Calculated properties

## SrAuO2 (C2/m), -1.5% uniaxial strain along [010], other dimensions held
DFT-r2SCAN results
calculated smallest direct gap: 2.039 eV

## Cd3SnSi2O8 (C2/m), on the lattice of Mg3SnSi2O8
DFT-PBEsol results
calculated smallest direct gap: 1.922 eV

## beta-indium(II) selenide (P6₃/mmc, hexagonal), +1.2% [1-100]/[11-20] shear strain
GW (G₀W₀@PBE) results
calculated smallest direct gap: 1.219 eV
measured: unstrained InSe (P63/mmc): band gap 1.27 eV (300 K, optical absorption)

## Ir₄Sb₄TeS₃ (R3, rhombohedral), keeping the Ir₄Bi₄TeS₃ lattice
DFT (LDA) results
calculated smallest direct gap: 1.180 eV